DFT results

At the r2SCAN+rVV10 level, La2O7Si2 (Fd-3m) shows a V/N of 11.3 Å³/atom. Measurements on La2O7Si2 (P-1) find a volume of 13.17 Å³/atom (diffraction).
According to LAK, CoFe2O4 (Fd-3m) ((001)-plane biaxial strain: +1.5%) (remark: doubtful) has a V/N of 11.2 Å³/atom.
At the DFT-PBEsol level, Ru (Fm-3m) shows a V/N of 13.4 Å³/atom. In the lab, Ru (P63/mmc) shows a volume of 13.57 Å³/atom (diffraction).
According to DFT-PBEsol, Li2MnN2 (P-3m1) has a V/N of 8.2 Å³/atom.